BaSrPt₂AsP [P3̄m1], 2 + 2 superlattice; PET-OMat-S (machine-learned potential); V/N 24.5 Å^3/atom
RbLiSe₂ [P6₃/mmc]; PET-OMAD-S+D3(BJ) (machine-learned potential); V/N 25.9 Å^3/atom
Ba₂ZrTiO₆ [P4/mmm], 2 + 2 superlattice; DFT (PBEsol); V/N 13.6 Å^3/atom
HfTi [P6̄m2], 1 + 1 superlattice; DFT (PBEsol); V/N 19.2 Å^3/atom
YTaO₄ [I4̄m2]; MACE-MPA-0 (machine-learned potential); V/N 15.2 Å^3/atom; vs measured: YTaO4 (P2/c): volume = 12.25 Å³/atom (diffraction)
Li₂CuSb [F4̄3m]; DFT (PBE); V/N 16.0 Å^3/atom
PtPdTe₄ [P2/m]; PET-MAD-S 1.6 (machine-learned potential); V/N 25.8 Å^3/atom
CuCoNiGe₂ [Pm], 2 + 2 superlattice; DFT (PBE); V/N 13.1 Å^3/atom
Ca2N [R-3m]; optB88-vdW; V/N 23.5 Å^3/atom; vs measured: volume = 24.02 Å³/atom (298 K, diffraction)
Ag₂Cu₂NiPdSn₂ [Pm], 3 + 3 superlattice; PET-OMat-S (machine-learned potential); V/N 16.1 Å^3/atom
WMoP₂SbAs [Pm], 2 + 2 superlattice; DFT (r2SCAN); V/N 17.1 Å^3/atom
ZrTi₂VGe₄ [Pmmm]; RPBE; V/N 17.0 Å^3/atom
MgScAu₆ [P6̄m2], 1 + 1 superlattice; MACE-MPA-0 (machine-learned potential); V/N 18.2 Å^3/atom
hcp Cd; DFT (PBE); V/N 22.7 Å^3/atom; vs measured: volume = 21.59 Å³/atom (diffraction)
HfZrS₂Se₂ [P3m1], 2 + 2 superlattice; PET-MAD-S 1.6+D3(BJ) (machine-learned potential); V/N 23.9 Å^3/atom
ZrSnS3Se [P3m1]; SevenNet-l3i5+D3(BJ) (machine-learned potential); V/N 23.0 Å^3/atom
LiAgTa₂O₆ [R3̄], 2 + 2 superlattice; MACE-MPA-0 (machine-learned potential); V/N 11.8 Å^3/atom
In₃GaP₄ [R3m]; DFT (PBEsol); V/N 24.0 Å^3/atom
In₂GaAsPSb [Pc], 2 + 2 superlattice; DFT (PBEsol); V/N 27.4 Å^3/atom
MgZnO₂ [P4̄m2], 2 + 2 superlattice; DFT (PBEsol); V/N 11.9 Å^3/atom
PdCl₂ [C2/c]; rev-vdW-DF2; V/N 23.4 Å^3/atom; vs measured: PdCl2 (Pnnm): volume = 23.33 Å³/atom (diffraction)
MgZnSn2Se4 [Pm], 2 + 2 superlattice; DFT (PBEsol); V/N 26.6 Å^3/atom
SiGeS₄ [Pccm], 1 + 1 superlattice; r2SCAN+D3(BJ); V/N 25.1 Å^3/atom
ZrTiSi₂N₄O₂ [P1], 1 + 1 superlattice; DFT (PBEsol); V/N 14.3 Å^3/atom
hexagonal CsCdBr₃; LAK; V/N 35.5 Å^3/atom; vs measured: CsCdBr3 (P63mc): volume = 34.87 Å³/atom (293 K, diffraction)
LiInAu₂B₄C₄ [P3̄m1], 2 + 2 superlattice; rVV10; V/N 11.8 Å^3/atom
MgZnSi2S6 [P1], 2 + 2 superlattice; DFT (PBEsol); V/N 21.3 Å^3/atom
HfZrCl₈ [P2], 1 + 1 superlattice; MACE-MPA-0+D3(BJ) (machine-learned potential); V/N 28.1 Å^3/atom
schiavinatoite (BNbO₄); DFT (PBEsol); V/N 8.8 Å^3/atom; vs measured: volume = 8.81 Å³/atom (diffraction)
Sc₂InGaAl₂N₆ [P4mm], 2 + 2 superlattice; PET-OMat-S (machine-learned potential); V/N 10.6 Å^3/atom
HfTiNbN₃ [P3m1]; DFT (PBEsol); V/N 10.4 Å^3/atom
SrPd2AsSb [I4mm]; MACE-MPA-0 (machine-learned potential); V/N 22.3 Å^3/atom